formula & symmetry & case & theory & remark & result & experiment \\
\hline
Fe-Pt-Ni compound Fe3Pt2Ni7 & Pmmm & at the lattice parameters of Fe3Co2Ni7 & PBE & - & density of states within about 0.4 eV of the Fermi energy 0.906 states/eV per atom; degree of spin polarisation around EF -51.04 %; largest single-site spin moment (m_max) 2.889 μB & - \\
As2I2F11 & C2 & - & vdW-DF2 & - & density of states within about 0.4 eV of the Fermi energy 0.240 states/eV per atom & - \\
Na-Ga compound Na9Ga4 & Cmcm & - & rSCAN & - & density of states within about 0.4 eV of the Fermi energy 0.381 states/eV per atom & - \\
In3B5N8 & P3m1 & - & r²SCAN+D3(BJ) & - & density of states within about 0.4 eV of the Fermi energy 0.239 states/eV per atom & - \\
NbWMo2S8 (niobium tungsten molybdenum sulfide) & Pmm2 & - & r2SCAN & - & density of states within about 0.4 eV of the Fermi energy 0.230 states/eV per atom & - \\
Si3CGe2 & Cm & -1% biaxial strain in the (010) plane & WC & - & density of states within about 0.4 eV of the Fermi energy 0.139 states/eV per atom & - \\
ordered Hf0.25Ti0.75N & C2/m & under biaxial strain of +1.2% in the (100) plane & PBE & - & density of states within about 0.4 eV of the Fermi energy 0.416 states/eV per atom; energy difference ΔE with respect to the unstrained lattice 4.684 meV atom⁻¹; average in-plane normal stress (+ tensile, − compressive) 6.043 GPa & - \\
pyrite-type CuS2 & - & -1% [111] uniaxial strain & LDA & - & density of states within about 0.4 eV of the Fermi energy 0.497 states/eV per atom & - \\
CrMoN2 (chromium molybdenum nitride) & Pmma & - & PBE & doubtful: the cells may differ in a second way, such as a distortion that only some of them made, so their differences needn't come from the stated change & density of states within about 0.4 eV of the Fermi energy 0.609 states/eV per atom & - \\
TaSnSe4 & P-3m1 & - & PBE+D3(BJ) & doubtful & density of states within about 0.4 eV of the Fermi energy 0.546 states/eV per atom & - \\
SnMoS2Se2 & P3m1 & +0.75% biaxial strain in the (0001) plane & r²SCAN+rVV10 & - & density of states within about 0.4 eV of the Fermi energy 0.167 states/eV per atom; energy difference ΔE with respect to the unstrained lattice 1.373 meV atom⁻¹; average in-plane normal stress (+ tensile, − compressive) 1.342 GPa & - \\
Au-Cu-Sn compound AuCu3Sn4 & Pmma & under biaxial strain of +2% in the (001) plane & r2SCAN & - & density of states within about 0.4 eV of the Fermi energy 0.333 states/eV per atom; energy difference ΔE with respect to the unstrained lattice 6.066 meV atom⁻¹; average in-plane normal stress (+ tensile, − compressive) 2.546 GPa & - \\
Pb2Cd3ZnSe6 & P4/mmm & - & r2SCAN & - & density of states within about 0.4 eV of the Fermi energy 0.125 states/eV per atom & - \\
CrTiCN & Cm & 4.5 GPa & PBEsol & - & density of states within about 0.4 eV of the Fermi energy 0.408 states/eV per atom; largest single-site spin moment (m_max) 1.666 μB & - \\
Co3ZnN & Pm-3m & no spin & r2SCAN & - & density of states within about 0.4 eV of the Fermi energy 1.150 states/eV per atom & - \\
NaTi4BiO8 & R3m & - & LAK & - & density of states within about 0.4 eV of the Fermi energy 0.226 states/eV per atom; degree of spin polarisation around EF 12.47 %; largest single-site spin moment (m_max) 0.559 μB & - \\
Hf2Ta3V2C7 (hafnium tantalum vanadium carbide) & R3m & under biaxial strain of +2.4% in the (0001) plane & SCAN & - & density of states within about 0.4 eV of the Fermi energy 0.321 states/eV per atom & - \\
Mo3ReS8 & P-6m2 & - & WC & - & density of states within about 0.4 eV of the Fermi energy 0.254 states/eV per atom & - \\
CdMnO2 (cadmium manganese oxide) & P3m1 & - & LDA & - & density of states within about 0.4 eV of the Fermi energy 0.187 states/eV per atom; degree of spin polarisation around EF 55.56 %; largest single-site spin moment (m_max) 4.477 μB & - \\
Cd3Mn2Te5 (cadmium manganese telluride) & R-3m & FM state & r2SCAN & - & density of states within about 0.4 eV of the Fermi energy 0.230 states/eV per atom; degree of spin polarisation around EF 55.50 %; largest single-site spin moment (m_max) 4.386 μB & - \\
kagome LuMn6Sn6 & P6/mmm & under biaxial strain of +2% in the (0001) plane & r2SCAN & - & density of states within about 0.4 eV of the Fermi energy 0.674 states/eV per atom; degree of spin polarisation around EF -45.19 %; largest single-site spin moment (m_max) 3.403 μB & unstrained LuMn6Sn6 (P6/mmm): ordered moment 2.15 μB (for Mn, roughly, at 2 K, by neutron diffraction) \\
TaSiGe2 & P3m1 & - & PBE & - & density of states within about 0.4 eV of the Fermi energy 0.584 states/eV per atom & - \\
lautite (CuAsS) & - & +1% biaxial strain parallel to (010), zero out-of-plane strain & PBE & - & density of states within about 0.4 eV of the Fermi energy 0.102 states/eV per atom; energy difference ΔE with respect to the unstrained lattice 1.780 meV atom⁻¹; average in-plane normal stress (+ tensile, − compressive) 1.527 GPa & - \\
Si2GeSn & Cm & +0.5% uniaxial strain along [100] & LDA & - & density of states within about 0.4 eV of the Fermi energy 0.118 states/eV per atom & - \\
ordered NbAs0.5P0.5 & Cm & -1.5% [100] uniaxial strain & r2SCAN & - & density of states within about 0.4 eV of the Fermi energy 0.245 states/eV per atom; energy difference ΔE with respect to the unstrained lattice 2.523 meV atom⁻¹; tension-positive uniaxial stress -3.134 GPa & - \\
ordered ZrSbTe0.5Se0.5 & P21/m & 3 GPa & PBEsol & - & density of states within about 0.4 eV of the Fermi energy 0.489 states/eV per atom & - \\
NbMo3S8 (niobium molybdenum sulfide) & Imm2 & +2.4% biaxial strain parallel to (010), zero out-of-plane strain & LDA & doubtful & density of states within about 0.4 eV of the Fermi energy 0.235 states/eV per atom & - \\
Fe-Co-Pt compound Fe7Co4Pt3 & P4/mmm & - & PBE & - & density of states within about 0.4 eV of the Fermi energy 0.779 states/eV per atom; degree of spin polarisation around EF -54.36 %; largest single-site spin moment (m_max) 3.055 μB & - \\
Hf4CN3 & Pmmm & 3 GPa & PBE & - & density of states within about 0.4 eV of the Fermi energy 0.261 states/eV per atom & - \\
WSb2 (tungsten antimonide) & C2/m & - & WC & - & density of states within about 0.4 eV of the Fermi energy 0.467 states/eV per atom & - \\
TaRuO4 & P21/c & - & PBE & doubtful & density of states within about 0.4 eV of the Fermi energy 0.494 states/eV per atom; degree of spin polarisation around EF -48.94 % & - \\
Ni7Si4 (nickel silicide) & P-6m2 & - & r2SCAN & - & density of states within about 0.4 eV of the Fermi energy 0.458 states/eV per atom & - \\